Simulation summary

RuCo2PdSi8 (space group Pmmm), under 4 GPa
functional: PBEsol
a: 3.738 Å
unit-cell parameter b: 5.798 Å
c-axis lattice parameter: 7.456 Å
density: 5.652 g/cm3
average nearest-neighbor distance ⟨dNN⟩: 2.305 Å
distance from silicon to the closest atom in its first coordination shell: 2.261 Å

KNaTa2O6 (space group P4/mmm), -2.4% biaxial strain in the (110) plane
functional: PBE
elastic strain energy: 19.01 meV per atom
average in-plane stress (tensile positive): -10.02 GPa

ZrSiC2 (space group P3m1)
functional: PBE
heat of formation: -0.07 eV per atom

indium monosulfide (InS) (space group Pnnm), +2.4% (100) biaxial strain
functional: MACE-MPA-0 (machine-learned potential)
remark: doubtful: it relaxed to a cell whose proportions differ from the given one's by over 8%
elastic strain energy: 5.835 meV per atom
average in-plane stress (tensile positive): 1.651 GPa

ordered Hf0.5Zr0.5O2 (space group P-4m2)
functional: PBEsol
a: 3.576 Å
c-axis lattice parameter: 5.172 Å
density: 8.380 g/cm3
average nearest-neighbor distance ⟨dNN⟩: 2.067 Å

Cs2AuAgCl6 (space group Fm-3m)
functional: PBEsol
density: 4.965 g/cm3
average nearest-neighbor distance ⟨dNN⟩: 2.736 Å
a: 10.16 Å
Au-site bond length averaged over the 6 nearest neighbours: 2.516 Å
measured: a = 10.45 Å (diffraction)

SiC3 (space group R3m), +1.5% (0001) biaxial strain
functional: PBE
computed lowest direct band-gap energy E_dir: 3.161 eV

IrMoO5 (space group Amm2), -0.8% (001) biaxial strain
functional: PBEsol
elastic strain energy: 3.259 meV per atom
average in-plane stress (tensile positive): -4.781 GPa

ordered Ga0.5Al0.5Sb (space group P3m1)
functional: MACE-MPA-0 (machine-learned potential)
bulk modulus B0: 51 GPa

spinel tricobalt tetrasulfide
functional: r2SCAN
remark: doubtful: it includes the strain energy of another functional's geometry
heat of formation: -0.50 eV per atom
measured: formation enthalpy = -360 kJ/mol, or -0.53 eV/atom (298 K, thermochemical tables)

fluorite MgF2 (space group Fm-3m)
functional: PET-MAD-S 1.6+D3(BJ) (machine-learned potential)
heat of formation: -3.73 eV per atom
measured: MgF2 (P42/mnm): formation enthalpy = -1124 kJ/mol (298 K, experimental value from the JANAF tables)

SrLaAuSi3 (space group Amm2)
functional: LDA
heat of formation: -0.71 eV per atom

BaCaF2Br2 (space group R3m)
functional: SevenNet-l3i5 (machine-learned potential)
remark: without LO-TO splitting
top zone-centre optical mode: 285 cm-1

RuAl2 (space group I4/mmm)
functional: r2SCAN
remark: without LO-TO splitting
top zone-centre optical mode: 456 cm-1

RuNiSi4 (space group R-3m), under 9 GPa
functional: r2SCAN
electronic DOS in a window of about ±0.2 eV centered on the Fermi energy: 0.283 states/eV per atom

HfVSe2Te2, atomically thin sheet, uniaxial ε = -2% along the shortest lattice translation
functional: PBE
remark: doubtful
electron work function: 5.13 eV

MnCo3 (space group Pm-3m), lattice parameters set to TiCo3 values
functional: PBE
average nearest-neighbor distance ⟨dNN⟩: 2.547 Å
Mn-site bond length averaged over the 12 nearest neighbours: 2.547 Å

fcc platinum
functional: PBEsol
C44: 76.56 GPa
measured: C44 = 77 GPa (extrapolated to 0 K)

SnPt2TeS2Se3, atomically thin sheet
functional: HSE06
computed energy band gap: 1.76 eV

LiGaMo2O8 (space group P-1), ε_biax = -3.6% in the (010) plane, all other strains zero
functional: PBEsol
total (electronic + ionic) dielectric constant: 10.7

silicon tetrabromide (SiBr4) (space group P21/c), -1.5% [001] uniaxial strain
functional: r²SCAN+D3(BJ)
volume per atom: 33.1 Å^3/atom
measured: unstrained SiBr4 (P21/c): volume = 33.91 Å³/atom (147 K, diffraction)

WTi2ReS8 (space group P3m1)
functional: PBE+D3(BJ)
remark: doubtful
electronic DOS in a window of about ±0.4 eV centered on the Fermi energy: 0.335 states/eV per atom
spin polarisation near the Fermi level: 12.51 %

Sc3AuN (space group Pm-3m)
functional: PET-OMat-S (machine-learned potential)
lowest zone-centre optic mode frequency (negative when imaginary): 84.65 cm-1

Pb3NiNb2O9 (space group Cm)
functional: PBE+U
magnetic moment: 0.13 μB per atom

Cd2CoGe2O7 (space group P-421m)
functional: PBE+U
magnetic moment: 0.00 μB per atom

AuSbSSe (space group R3m)
functional: MACE-MPA-0 (machine-learned potential)
C44: 3.06 GPa
Hill-averaged Poisson ratio: 0.431

TiSiC2 (space group P63mc)
functional: PET-OMat-S+D3(BJ) (machine-learned potential)
C44: 53.44 GPa
Hill-averaged Poisson ratio: 0.317
longitudinal sound speed in the polycrystalline material: 8.975 km s⁻¹
shear sound speed (polycrystalline): 4.646 km s⁻¹
Debye temperature from elastic constants: 683.7 K

PdNi6 (space group Immm)
functional: PBEsol
electronic DOS in a window of about ±0.2 eV centered on the Fermi energy: 1.644 states/eV per atom
spin polarisation near the Fermi level: -79.62 %
largest single-site spin moment (m_max): 0.667 μ_B

α-TiPt
functional: PBE
electronic DOS in a window of about ±0.2 eV centered on the Fermi energy: 1.026 states/eV per atom
Fermi-surface average of vF: 3.295 10⁵ m/s
Drude plasma energy ħω_p averaged over directions: 4.855 eV
directionally averaged resistivity–mean free path product: 8.514 10⁻¹⁶ Ω m²

cubic BaSnO3 (space group Pm-3m), -0.5% uniaxial strain along [001]
functional: PBE+SOC
CBM effective mass: 0.12 m_e
measured: BaSnO3 (cubic perovskite, Pm-3m): electron mass = 0.19 m_e (film, 1.6e+19 carriers per cm³, n-type, at or below this carrier density)

YAgCoF6 (space group P321)
functional: PBE+U
a: 9.680 Å
c-axis lattice parameter: 5.042 Å

WTaS4 (space group P-6m2)
functional: PBE+D3(BJ)
remark: without LO-TO splitting
top zone-centre optical mode: 418 cm-1